First-principles data

| Compound | Space group | Case | Theory | Remark | Result | measured |
|---|---|---|---|---|---|---|
| rhombohedral ordered LiLuPdSn0.5Si0.5 | No. 160 | - | DFT-PBEsol | - | bulk elastic modulus 103 GPa | - |
| trigonal MgW2O6 | No. 162 | - | PET-OMAD-S (machine-learned potential) | without LO-TO splitting | highest-frequency Γ mode without LO–TO splitting 683 cm^-1 | - |
| SmAuGe | Cmc21 | - | SevenNet-0 (machine-learned potential) | - | mean atomic volume 22 A^3/atom | - |
| tetragonal RuCoSi | No. 129 | biaxial ε_∥ = -1.5%, (001) plane | SevenNet-l3i5 (machine-learned potential) | - | E_strain 3.515 meV per atom; mean in-plane stress (negative in compression) -2.979 GPa | - |
| monoclinic CsAg2AuS2 | No. 15 | - | DFT (LDA) | - | direction-averaged hole mass m_h (harmonic mean) 0.548 m_e | - |
| tetragonal ordered Sr0.5Ca0.5SnO3 | No. 123 | - | rigid-ion Morse (force field) | - | mean atomic volume 13 A^3/atom | - |
| monoclinic ordered Ti0.5Zr0.5O2 | No. 12 | constrained to the TiWO4 lattice | DFT (LDA) | - | calculated lowest direct bandgap 3.393 eV | unstrained Ti0.5Zr0.5O2 (alloy, Pbcn): band gap = 3.65 eV (diffuse reflectance at room temperature) |
| orthorhombic EuCd | No. 62 | - | PET-OMat-S (machine-learned potential) | - | mean atomic volume 32 A^3/atom | - |
| triclinic ZnIn3AsTe4 | No. 1 | P1 configuration, 44% heteroatomic pairs | PET-OMat-S (machine-learned potential) | - | bulk elastic modulus 25 GPa | - |
| cubic Co3RuAl4 | No. 229 | - | DFT-PBEsol | - | mean atomic volume 12 A^3/atom | - |
| rhombohedral W6AgSe8 | No. 148 | - | optB88-vdW | - | calculated energy band gap 0.0 eV | - |
| orthorhombic NaHCl2 | No. 58 | +4.5% axial strain along [010] at fixed cross-section | vdW-DF-cx | doubtful | direction-averaged hole mass m_h (harmonic mean) 3.572 m_e | - |
| orthorhombic Co3Pt2PdNi2 | No. 47 | +2.4% axial strain along [001] at fixed cross-section | DFT-r2SCAN | - | net spin moment 1.1 Bohr magnetons per atom | - |
| monoclinic Zr2Ti2Ge3 | No. 12 | - | DFT-PBEsol | - | near-Fermi-level density of states (DOS, window half-width ≈ 0.2 eV) 0.629 states/eV per atom | - |
| monoclinic Si2HCl5 | No. 14 | - | r2SCAN+D3(BJ) | doubtful | electron effective mass m* 2.24 m_e | - |
| trigonal NbSn2S2Se4 | No. 156 | - | WC | - | near-Fermi-level density of states (DOS, window half-width ≈ 0.2 eV) 0.569 states/eV per atom | - |
| Ag2HgSiSe4 | I-42m | - | optPBE-vdW | - | ΔE_f -0.2 eV atom⁻¹ | - |
| hexagonal Cr5Ge3C | No. 193 | -3.6% [0001] uniaxial strain | DFT-PBEsol | - | net spin moment 0.1 Bohr magnetons per atom | - |
| orthorhombic Mn2FePd6 | No. 69 | - | MACE-MPA-0 (machine-learned potential) | not the ground state | mean atomic volume 15 A^3/atom | - |
| CsCl-type InLa | - | - | optB88-vdW | - | ΔE_f -0.5 eV atom⁻¹ | - |
| SNF | P-421c | at 2 GPa | r2SCANh | - | calculated lowest direct bandgap 4.762 eV; median of the optical transition energies 9.909 eV | - |
| Hg5SSeTe3 | R3m | - | DFT-PBEsol | - | mean atomic volume 32 A^3/atom | - |
| C5Br8F4N2O | C2/c | - | rVV10 | doubtful: two programs disagree under rVV10 | electron effective mass m* 1.43 m_e | - |
| InSc3N4 | Imm2 | - | revTPSS | - | direction-averaged hole mass m_h (harmonic mean) 0.431 m_e | - |